Simulation summary

When YLuO3 [Pnma] ((001) in-plane biaxial strain of +3%) is calculated with v2-sregTM, the calculated band gap is 4.23 eV.

We ran PBEsol on RbLi2F3 [I4/mmm] and found that its calculated lowest direct bandgap is 7.296 eV.

We ran LDA on Fe7Pd [R-3m] and found that its DOS near E_F (about ±0.2 eV) is 1.112 states/eV per atom, its DOS spin polarization near E_F is -23.50 % and its maximum atom-resolved spin moment is 2.645 μB.

When AuLi2Zn [F-43m] is calculated with r2SCAN, the E_f is -0.44 eV per atom.

We ran r2SCAN on CuAu2AsS4 [I-42m] (on the lattice of CuAu2AsSe4) and found that its mean nearest-neighbour (NN) spacing is 2.435 Å and its average distance from the S site to its 4 nearest neighbors is 2.510 Å.

When IrCu8 [I4/mmm] is calculated with BEEF-vdW, the DOS near E_F (about ±0.2 eV) is 0.448 states/eV per atom.

We ran r²SCAN+SOC on Zr2CSn [R-3m] (on the lattice of Ti2CSn) and found that its calculated band gap is 0.00 eV.

We ran SCAN on MnZn2CoSe4 [P-42m] (+0.75% uniaxial strain along [001]) and found that its maximum atom-resolved spin moment is 4.270 μB.

When ZrTe2S6 [C2/m] ((001) in-plane biaxial strain of -1%) is calculated with rVV10, the energy difference ΔE with respect to the unstrained lattice is 1.127 meV/atom and the ⟨σ_∥⟩ (tension positive) is -0.737 GPa.

When Li2CaLa3Co3Cu3 [C2] is calculated with HSE06 (remark: doubtful: this method may have relaxed the cell to another structure than the given one), the E_f is 0.23 eV per atom.

We ran optB86b-vdW on Pd ((111) in-plane biaxial strain of -0.75%) and found that its average volume per atom is 14.8 Å³ per atom. Measurements on unstrained Pd (Fm-3m) find a volume of 14.75 Å³/atom (diffraction).

When TaNb2AsBi2 [Imm2] is calculated with PBEsol, the average volume per atom is 20.7 Å³ per atom.

When ordered V2Se0.25S0.75 [I4mm] is calculated with HSE06+D3(BJ), the average volume per atom is 13.0 Å³ per atom.

We ran PBEsol on L21 TiCo2Al (+2% strain applied along the [110] axis) and found that its average volume per atom is 12.1 Å³ per atom.

When TeO3 [R-3c] (-1.6% strain applied along the [0001] axis) is calculated with r²SCAN+D3(BJ), the energy difference ΔE with respect to the unstrained lattice is 2.056 meV/atom and the uniaxial stress (+ tensile, − compressive) is -3.509 GPa.

We ran r2SCAN on LuSi2TaO8 [I-4] (on the lattice of LaSi2TaO8) and found that its mean nearest-neighbour (NN) spacing is 1.753 Å and its average distance from the Lu site to its 8 nearest neighbors is 2.369 Å.